Calculated properties

Compound  Space group  System  Method  Calculated energy band gap [eV]  measured
ordered PtS0.5Se1.5  Cm, #8  (100) in-plane biaxial strain of +1.6%, no out-of-plane cell relaxation  DFT (LDA)  0.00  -
CaIrSi3  I4mm, #107  -  LAK  0.00  band gap = 0 eV (a metal, no gap)
Hg2AsF  R3m, #160  -  DFT (LDA)  0.00  -
Hf2Si3C5  P3m1, #156  +3% (11-20) biaxial strain  HSE06@PBE  1.73  -
La2RuAlO6  R-3, #148  -1.5% [0001] uniaxial strain  DFT-PBEsol  0.00  -
PtNi3Cu2Al4  P3m1  +0.5% biaxial strain in the (10-10) plane  DFT-PBEsol  0.00  -
ordered BeZnS1.5Se0.5  P3m1, #156  -  HSE06@PBE  3.13  -
Ge3Si  P-6m2  +2% uniaxial strain along [0001]  DFT-PBEsol  0.00  -
PbSiO4  Cmmm, #65  in the unit cell of HfSiO4  DFT-HSE06  2.08  -
Au2CuSn3  Cm, #8  -2% (010) biaxial strain  DFT (LDA)  0.00  -
Rb3Sb2Cl9  P321, #150  -  DFT (LDA)  2.21  -
In3GaAl2N6  Cm  -3% uniaxial strain along [100], other dimensions held  DFT-r2SCAN  1.14  -
Ta3NbO10  Amm2  at 3 GPa  WC  2.70  -
zinc-blende HgSe  F-43m, #216  -0.75% (001) biaxial strain  DFT-PBEsol  0.00  unstrained HgSe (F-43m): band gap = 0.0 eV (zero-gap material)
SiGe  P3m1  -1% uniaxial strain along [0001]  GW (G₀W₀@PBE)  0.76  Si0.5Ge0.5 (alloy, amorphous): optical gap = 1.43 eV (film, hydrogenated a-Si,Ge:H, about 50 at.% Ge, magnetron sputtered, Tauc plot)
AsNbO4  Cmcm, #63  -  DFT-HSE06  2.33  -